tetragonal YLF by BEEF-vdW → ΔHf -3.90 eV/atom
rock-salt BaO (Fm-3m) by r2SCAN0 → εs 44.2; vs experimental value: static permittivity = 34 (rocksalt)
forsterite (Mg2SiO4) (Pnma) by r2SCAN+D3 → ΔHf -3.12 eV/atom; vs experimental value: formation enthalpy = -2174.4 kJ/mol (forsterite, 298 K, assessed for consistency with phase equilibria)
α-strontium by PET-OMat, Reuss's bound at 300 K, on a structure that the potential relaxed and DFT didn't → incompressibility 11 GPa; vs experimental value: bulk modulus = 12.4 GPa (quoted experiment)
TiAu2 (I4/mmm, No. 139) by AM05 → ΔHf -0.47 eV/atom
Gd4GaSbS9 (Aea2), on the r2SCAN structure by CAM-B3LYP → calculated energy band gap 5.90 eV; vs experimental value: band gap = 2.41 eV (orthorhombic)
Li2SO4·H2O (P21, No. 4) by HSEsol → electronic dielectric constant 2.16
zinc-blende GaP (F-43m) by LAK → elastic modulus C33 140 GPa, elastic modulus C44 67.5 GPa, elastic modulus C66 67.5 GPa; vs experimental value: C44 = 70.47 GPa (single crystal, 300 K)
Ni3S4 (Fd-3m) by LAK → lattice constant a 9.727 angstrom; vs experimental value: a = 9.48 Å
PbVO2(SeO3)F (Pbca) by r2SCAN, corrected for spin-orbit coupling → ΔHf -1.81 eV/atom
monoclinic hafnium oxide, at the r2SCAN geometry by DD-RSH-CAM with spin-orbit coupling → calculated energy band gap 6.77 eV; vs experimental value: band gap = 5.7 eV (monoclinic)
bismuth oxyiodate (Pca21, No. 29) by DFT-LDA → lattice constant a 5.519 angstrom, unit-cell parameter b 10.875 angstrom, c 5.611 angstrom; vs experimental value: a = 5.658, b = 11.039, c = 5.748 Å (296 K, diffraction, on the paper's own axes)